First-principles data

With GGA-PBEsol, we obtain for lanthanum lutetium oxide (LaLuO3) in P3m1 ((0001) plane strained biaxially by -2.4%) a calculated smallest direct gap of 4.220 eV. In experiments on unstrained LaLuO3 (perovskite, Pnma), the optical gap is 5.6 eV.

Calculations on gallium tantalate (GaTaO4) in Cmc21 ((010) plane strained biaxially by +2%) with HSE06@PBE yield a calculated smallest direct gap of 4.014 eV.

With r²SCAN, we obtain for Re2S3Se in P3m1 (remark: doubtful: it includes the strain energy of another functional's geometry) a formation energy of -0.3 eV per atom.

With LAK, we obtain for Hf3ZrCN3 in Pmm2 ((001) plane strained biaxially by -1%) a density of states within about 0.2 eV of the Fermi level of 0.265 states/eV per atom.

Calculations on NbMoS2Se2 in P3m1 with PBE+D3(BJ) yield a density of states within about 0.2 eV of the Fermi level of 0.469 states/eV per atom.

Calculations on Mn2ZnTe3 in P-3m1 (uniaxially strained by -1% along [0001]) with GGA-PBEsol yield a volume of 22 Å³ per atom.

Calculations on CaIrO3-type sodium magnesium fluoride (initial space group Cmc21) with PET-MAD-S 1.6 (machine-learned potential) yield a formation energy of -3.5 eV per atom. When NaMgF3 (Pnma) is measured, the formation enthalpy is -1716 kJ/mol (298 K).

With GGA-PBE, we obtain for Mg2STe in P4/mmm (under an applied pressure of 8 GPa) a mean electron effective mass of 0.27 electron masses.

With GFN1-xTB (tight binding), we obtain for B3AlN2As2 in P3m1 a density of states within about 0.2 eV of the Fermi level of 0.052 states/eV per atom.

With GW (G₀W₀@PBE), we obtain for SnSi4C5 in P3m1 (-3.6% (0001) biaxial strain, out-of-plane dimension fixed) a calculated smallest direct gap of 2.832 eV.

With GGA-PBEsol, we obtain for Sr3LaTaAl3O12 in Amm2 (uniaxially strained by -1.6% along [100]) a volume of 11 Å³ per atom.

With LDA, we obtain for MgBi2HfO6 in R3 a density of 9.242 g/cm³, a mean distance to the nearest neighbour of 2.085 Å, a lattice constant a of 5.640 Å, a lattice constant c of 14.03 Å and a mean distance from the Hf site to its 6 nearest neighbours of 2.069 Å.

Calculations on purple plague (AuAl2) in Fm-3m (under an applied pressure of 20 GPa) with GGA-PBEsol yield a lattice constant a of 5.760 Å, a density of 8.724 g/cm³, a mean distance to the nearest neighbour of 2.494 Å, a shortest distance from Au to its first shell of neighbours of 2.494 Å, a longest distance from Au to its first shell of neighbours of 2.494 Å and a change in volume of -12.10 %. As measured, AuAl2 (C1, Fm-3m) at ambient pressure has a density of 7.5 g/cm³. As measured, AuAl2 (fluorite, Fm-3m) at ambient pressure has a = 5.998 Å.

Calculations on Pb3S2Se in P-3m1 with r²SCAN yield a calculated smallest direct gap of 0.687 eV.

With GGA-PBEsol, we obtain for zinc metastannate (ZnSnO3) in C2/m (ε = +3.6% along [010], all other strain components zero) a mean distance to the nearest neighbour of 1.976 Å, a shortest distance from O to its first shell of neighbours of 1.934 Å and a longest distance from O to its first shell of neighbours of 2.245 Å.

Calculations on fcc iron with PET-OMat-S (machine-learned potential) (remark: not the ground state) yield a bulk modulus of 106 GPa. In experiments on it, the bulk modulus is 127 GPa (fcc, zero-pressure value from linear pressure fit, synchrotron X-ray diffraction).

With GGA-PBEsol, we obtain for 24R-zinc sulphide (ε = +2% along [0001], all other strain components zero) a mean distance to the nearest neighbour of 2.333 Å, a shortest distance from S to its first shell of neighbours of 2.332 Å and a longest distance from S to its first shell of neighbours of 2.350 Å.

Calculations on Dy3Ni6Ga2 in Im-3m with GGA-PBE yield a formation energy of -0.6 eV per atom.

Calculations on CsRbGe2I6 in P4/mmm with GGA-PBE yield a hole mass (harmonic mean over directions) of 0.035 m_e.

Calculations on Li4AuCuSb2 in R3m (+3% (0001) biaxial strain, out-of-plane dimension fixed) with mBJ yield a calculated band gap of 0.2 eV.

With GGA-PBE, we obtain for Sc4In3N7 in C2/m (ε = +2% along [010], all other strain components zero) a mean distance to the nearest neighbour of 2.252 Å, a shortest distance from N to its first shell of neighbours of 2.206 Å and a longest distance from N to its first shell of neighbours of 2.363 Å.

With GGA-PBEsol, we obtain for a sheet of HgBr2 a mean electron effective mass of 0.52 electron masses.

Calculations on Co2AgCu in P-6m2 with LDA yield a calculated band gap of 0.0 eV.

With LDA, we obtain for HfVPtSe6 in P3m1 ((11-20) plane strained biaxially by +2%) a net magnetic moment of 0.1 μB per atom.